1. Sc2GaN3 (space group Immm): LAK mean electron effective mass 0.44 electron masses
2. In5Ga3Te3Se5 (space group Cm), -3% uniaxial strain along [010], other dimensions held: PBE+D3(BJ) mean electron effective mass 0.07 electron masses
3. gallium nitride, ε_biax = +1.5% in the (0001) plane, all other strains zero: PBE mean electron effective mass 0.14 electron masses [observed: unstrained GaN (P63mc): electron mass = 0.22 m_e (300 K, experimental literature value)]
4. Mo4Se7Te (space group Cm), +2% uniaxial strain along [001]: GFN1-xTB (tight binding) mean electron effective mass 0.83 electron masses
5. RbSn2P3O12 (space group R-3): MS2 mean electron effective mass 0.51 electron masses
6. InGa3Se3S (space group P3m1), +3% shear strain between [11-20] and [0001]: PBE+D3(BJ) mean electron effective mass 0.12 electron masses
7. Ge₃O₇Sn (space group C2): PBEsol mean electron effective mass 0.96 electron masses
8. ZnSiO3 (space group R32): PBE+D3(BJ) mean electron effective mass 0.31 electron masses
9. Ca2TiSnO6 (space group P4/mmm): SCAN (remark: doubtful) mean electron effective mass 1.87 electron masses
10. rocksalt potassium fluoride, at 2.5 GPa: PBEsol mean electron effective mass 0.53 electron masses
11. cubic perovskite rubidium lead trichloride (space group Pm3̄m), at 2 GPa: GLLB-SC mean electron effective mass 0.27 electron masses
12. La₃O₆Y (space group P3m1): PBE (remark: doubtful) mean electron effective mass 1.68 electron masses
13. SSe₃W₂ (space group Cm), +1.5% biaxial strain parallel to (100): r2SCAN+rVV10 mean electron effective mass 0.48 electron masses
14. CO₆Ti₂ (space group C2): LDA (remark: doubtful) mean electron effective mass 1.84 electron masses
15. Be₃CdO₄ (space group I4̄2m), constrained to the Be₃MgO₄ lattice: r2SCAN+rVV10 mean electron effective mass 0.41 electron masses
16. BaPSe₃ (space group P2₁/c): PBE mean electron effective mass 0.89 electron masses
17. S₄SnTi (space group P3̄m1): PBE+D3(BJ) (remark: doubtful: the gap is so narrow that the bands may be inverted) mean electron effective mass 0.66 electron masses
18. Br₂CsFPb (space group P4/mmm), -2.25% uniaxial strain parallel to [110]: PBE mean electron effective mass 0.26 electron masses
19. scandium aluminate (space group R3̄c): r2SCAN mean electron effective mass 2.24 electron masses
20. CaClF (space group P4/nmm), +1.5% biaxial strain parallel to (001): PBE mean electron effective mass 0.70 electron masses
21. SnGe3O8 (space group Cmmm), -1.5% uniaxial strain along [001]: r2SCAN+D3(BJ) mean electron effective mass 0.25 electron masses
22. CaZnPI (space group R3m): r2SCAN mean electron effective mass 0.48 electron masses
23. IMgPZn (space group P3m1), at 2 GPa: PBE+D3 mean electron effective mass 0.21 electron masses
24. SnGeSi2O8 (space group Pmmm), +1.5% uniaxial strain along [010]: PBEsol mean electron effective mass 0.29 electron masses